{"formula": "cerium telluride (CeTe₂)", "sg": "P4/nmm, No. 129", "xc": "PBE", "largest site-resolved magnetic moment [μB]": 0.94, "saturation magnetization [T]": 0.00, "absolute spin polarisation at the Fermi level [%]": 0.0, "energy of the lowest non-ferromagnetic order relative to the ferromagnetic state [meV per magnetic atom]": -16, "experiment": "ordered moment = 0.98 μB (for Ce, neutron powder diffraction)"}
{"formula": "NiRuAs", "sg": "P4/nmm", "xc": "r2SCAN", "largest site-resolved magnetic moment [μB]": 0.63, "saturation magnetization [T]": 0.27, "absolute spin polarisation at the Fermi level [%]": 86, "energy of the lowest non-ferromagnetic order relative to the ferromagnetic state [meV per magnetic atom]": 24.2}
{"formula": "potassium chromium selenide (KCr₅Se₈)", "sg": "C2/m, No. 12", "xc": "r2SCAN", "largest site-resolved magnetic moment [μB]": 2.94, "saturation magnetization [T]": 0.57, "energy of the lowest non-ferromagnetic order relative to the ferromagnetic state [meV per magnetic atom]": 3}
{"formula": "cesium vanadium fluoride (CsV₂F₆)", "sg": "Imma, No. 74", "xc": "r2SCAN+U", "largest site-resolved magnetic moment [μB]": 2.02, "saturation magnetization [T]": 0.40, "absolute spin polarisation at the Fermi level [%]": 100, "energy of the lowest non-ferromagnetic order relative to the ferromagnetic state [meV per magnetic atom]": 15.1}
{"formula": "GdIr intermetallic", "sg": "Pm-3m, No. 221", "xc": "r2SCAN", "largest site-resolved magnetic moment [μB]": 7.10, "saturation magnetization [T]": 1.95, "absolute spin polarisation at the Fermi level [%]": 1}
{"formula": "AgFeF3", "sg": "Cmmm", "xc": "r2SCAN+U", "largest site-resolved magnetic moment [μB]": 3.46, "saturation magnetization [T]": 0.00, "absolute spin polarisation at the Fermi level [%]": 0.0, "energy of the lowest non-ferromagnetic order relative to the ferromagnetic state [meV per magnetic atom]": -41}
{"formula": "sodium thallium iron oxide (NaTl₂Fe₃O₆)", "sg": "P1, No. 1", "xc": "r2SCAN", "largest site-resolved magnetic moment [μB]": 3.54, "saturation magnetization [T]": 0.00, "energy of the lowest non-ferromagnetic order relative to the ferromagnetic state [meV per magnetic atom]": -376}
{"formula": "trilayer nickelate La₄Ni₃O₈", "xc": "r2SCAN+U", "largest site-resolved magnetic moment [μB]": 1.39, "saturation magnetization [T]": 0.00, "energy of the lowest non-ferromagnetic order relative to the ferromagnetic state [meV per magnetic atom]": -64}
{"formula": "manganese indium oxide (MnInO₃)", "sg": "R3, No. 146", "xc": "r2SCAN+U", "largest site-resolved magnetic moment [μB]": 3.97, "saturation magnetization [T]": 0.82, "energy of the lowest non-ferromagnetic order relative to the ferromagnetic state [meV per magnetic atom]": 37, "experiment": "MnInO3 (hexagonal manganite, P63cm): ordered moment = 3.25 μB (for Mn, 1.5 K, neutron powder diffraction)"}
{"formula": "Ir₂VAl intermetallic", "sg": "Fm-3m, No. 225", "xc": "PBE", "largest site-resolved magnetic moment [μB]": 1.26, "saturation magnetization [T]": 0.40, "absolute spin polarisation at the Fermi level [%]": 86, "energy of the lowest non-ferromagnetic order relative to the ferromagnetic state [meV per magnetic atom]": 55.2}
{"formula": "sodium strontium gadolinium telluride (NaSr₂GdTe₄)", "sg": "I4/mmm, No. 139", "xc": "HSE06", "largest site-resolved magnetic moment [μB]": 7.05, "saturation magnetization [T]": 0.00}
{"formula": "Nb3Mn6Fe2B4", "sg": "Immm", "xc": "r2SCAN", "remark": "the magnetic order is undecided", "largest site-resolved magnetic moment [μB]": 3.68, "saturation magnetization [T]": 0.69, "absolute spin polarisation at the Fermi level [%]": 27}